- GaIn<sub>3</sub>N<sub>2</sub>Sb<sub>2</sub> (space group No. 6), +1.2% uniaxial strain along [001]: r²SCAN (remark: doubtful: the average over energy may be far from the value at the Fermi level itself, and can even change the other way) density of states N(E) averaged over approximately E<sub>F</sub> ± 0.2 eV 0.298 states/eV per atom
- Ta5Au3 (space group P4/mmm): rev-vdW-DF2 density of states N(E) averaged over approximately E<sub>F</sub> ± 0.2 eV 0.642 states/eV per atom
- B19 WIr: HISS density of states N(E) averaged over approximately E<sub>F</sub> ± 0.2 eV 0.480 states/eV per atom, average band velocity magnitude at E<sub>F</sub> 6.403 10⁵ m/s
- TbPd4Au (space group F-43m, #216): HSE06 density of states N(E) averaged over approximately E<sub>F</sub> ± 0.2 eV 0.377 states/eV per atom, spin polarisation near the Fermi level -6.00 %, largest on-site spin moment 5.934 μ_B
- La<sub>4</sub>RhAg<sub>2</sub>In (space group No. 166): OFR2 density of states N(E) averaged over approximately E<sub>F</sub> ± 0.2 eV 0.716 states/eV per atom
- Co<sub>6</sub>BPb<sub>2</sub> (space group No. 189): PBEsol density of states N(E) averaged over approximately E<sub>F</sub> ± 0.2 eV 1.459 states/eV per atom, spin polarisation near the Fermi level -74.96 %, largest on-site spin moment 1.208 μ_B
- ZrMo2Se4Te2 (space group Cm), +3% biaxial strain in the (010) plane: BEEF-vdW density of states N(E) averaged over approximately E<sub>F</sub> ± 0.2 eV 0.458 states/eV per atom
- BaIn<sub>4</sub>P<sub>2</sub> (space group No. 12): r²SCAN density of states N(E) averaged over approximately E<sub>F</sub> ± 0.2 eV 0.374 states/eV per atom
- L12 UAl<sub>3</sub>, +1.5% uniaxial strain along [001]: PBEsol (remark: not the ground state) density of states N(E) averaged over approximately E<sub>F</sub> ± 0.2 eV 1.443 states/eV per atom, spin polarisation near the Fermi level 49.04 %, largest on-site spin moment 1.764 μ_B, strain energy 1.942 meV per atom, uniaxial normal stress (compression negative) 2.149 GPa
- In<sub>3</sub>Se (space group No. 44): vdW-DF3-opt2 density of states N(E) averaged over approximately E<sub>F</sub> ± 0.2 eV 0.329 states/eV per atom, average band velocity magnitude at E<sub>F</sub> 8.715 10⁵ m/s
- Sn2VSSe5 (space group P3m1): TM density of states N(E) averaged over approximately E<sub>F</sub> ± 0.2 eV 0.379 states/eV per atom, spin polarisation near the Fermi level 77.61 %, largest on-site spin moment 1.426 μ_B
- B2 TiIr, at 4 GPa: v2-sregTM density of states N(E) averaged over approximately E<sub>F</sub> ± 0.2 eV 1.707 states/eV per atom
- ScNb2Al4 (space group I4/mmm): HISS density of states N(E) averaged over approximately E<sub>F</sub> ± 0.2 eV 0.243 states/eV per atom
- Al3Te2Se2 (space group C2/m), +0.75% biaxial strain in the (100) plane: PBEsol+D4 density of states N(E) averaged over approximately E<sub>F</sub> ± 0.2 eV 0.215 states/eV per atom, strain energy 0.900 meV per atom, average in-plane stress (σ<sub>xx</sub> + σ<sub>yy</sub>)/2 (tensile > 0) 0.837 GPa
- LaAu2Li2 (space group I4/mmm), +1.6% biaxial strain in the (001) plane: r²SCAN+D3(BJ) density of states N(E) averaged over approximately E<sub>F</sub> ± 0.2 eV 0.454 states/eV per atom
- Nb<sub>6</sub>AgPd<sub>3</sub> (space group No. 38): MS0 density of states N(E) averaged over approximately E<sub>F</sub> ± 0.2 eV 0.782 states/eV per atom
- Mg<sub>3</sub>LaZr<sub>2</sub> (space group No. 123): PBEsol (remark: doubtful) density of states N(E) averaged over approximately E<sub>F</sub> ± 0.2 eV 1.108 states/eV per atom
- Ca2PdZn2 (space group Immm): PBEsol density of states N(E) averaged over approximately E<sub>F</sub> ± 0.2 eV 0.579 states/eV per atom
- ZnRhSi<sub>2</sub> (space group No. 129), +1.5% uniaxial strain along [010]: LDA density of states N(E) averaged over approximately E<sub>F</sub> ± 0.2 eV 0.293 states/eV per atom, strain energy 1.287 meV per atom, uniaxial normal stress (compression negative) 1.711 GPa
- Ba<sub>2</sub>IrNiZn<sub>6</sub> (space group No. 166), +1% uniaxial strain along [1-100]: PBEsol density of states N(E) averaged over approximately E<sub>F</sub> ± 0.2 eV 0.460 states/eV per atom, strain energy 0.273 meV per atom, uniaxial normal stress (compression negative) 0.396 GPa
- Ti<sub>3</sub>MnFe<sub>2</sub> (space group No. 123): AM05 (remark: doubtful) density of states N(E) averaged over approximately E<sub>F</sub> ± 0.2 eV 0.602 states/eV per atom, largest on-site spin moment 0.446 μ_B
- Cu<sub>3</sub>CS<sub>4</sub> (space group No. 121), +1% uniaxial strain along [001]: HISS (remark: doubtful: the average over energy may be far from the value at the Fermi level itself, and can even change the other way) density of states N(E) averaged over approximately E<sub>F</sub> ± 0.2 eV 0.548 states/eV per atom
- Ru<sub>2</sub>CoAgAl<sub>6</sub> (space group No. 38), at 10 GPa: r²SCAN+SOC density of states N(E) averaged over approximately E<sub>F</sub> ± 0.2 eV 0.340 states/eV per atom
- Ba3LaZn4 (space group P4/mmm): HSE06 density of states N(E) averaged over approximately E<sub>F</sub> ± 0.2 eV 0.541 states/eV per atom
- Mg<sub>4</sub>Sc<sub>5</sub>Ni (space group No. 123), +2% uniaxial strain along [001]: vdW-DF-C09 density of states N(E) averaged over approximately E<sub>F</sub> ± 0.2 eV 1.019 states/eV per atom, strain energy 1.148 meV per atom, uniaxial normal stress (compression negative) 0.814 GPa
- La<sub>2</sub>HfRh<sub>4</sub>Pb<sub>3</sub> (space group No. 115): PBEsol density of states N(E) averaged over approximately E<sub>F</sub> ± 0.2 eV 0.653 states/eV per atom
- SrCuMnGe<sub>2</sub> (space group No. 119), +2% uniaxial strain along [001]: r²SCAN density of states N(E) averaged over approximately E<sub>F</sub> ± 0.2 eV 0.252 states/eV per atom, spin polarisation near the Fermi level 35.64 %, largest on-site spin moment 3.930 μ_B, orbital moment of the most magnetic element 0.012 μ_B, strain energy 2.443 meV per atom, uniaxial normal stress (compression negative) 1.953 GPa
- L10 CoPt, -0.75% biaxial strain in the (001) plane: HSE06 density of states N(E) averaged over approximately E<sub>F</sub> ± 0.2 eV 0.389 states/eV per atom, spin polarisation near the Fermi level -44.28 %, largest on-site spin moment 2.317 μ_B [lab value: CoPt (P4/mmm): ordered moment = 1.7 μB (for Co, on a powder)]
- LaCrC<sub>2</sub> (space group No. 38), at 8 GPa: rSCAN density of states N(E) averaged over approximately E<sub>F</sub> ± 0.2 eV 0.320 states/eV per atom, average band velocity magnitude at E<sub>F</sub> 4.004 10⁵ m/s, spin polarisation near the Fermi level 25.75 %, largest on-site spin moment 1.774 μ_B
- Nb<sub>4</sub>Li<sub>3</sub> (space group No. 191): LDA density of states N(E) averaged over approximately E<sub>F</sub> ± 0.2 eV 0.997 states/eV per atom
- VRuGa (space group No. 194), on the lattice of VNiGa: LDA density of states N(E) averaged over approximately E<sub>F</sub> ± 0.2 eV 0.604 states/eV per atom
- Ge<sub>3</sub>Si<sub>2</sub>C (space group No. 8), +1% biaxial strain in the (001) plane: PBEsol density of states N(E) averaged over approximately E<sub>F</sub> ± 0.2 eV 0.091 states/eV per atom, strain energy 2.027 meV per atom, average in-plane stress (σ<sub>xx</sub> + σ<sub>yy</sub>)/2 (tensile > 0) 1.965 GPa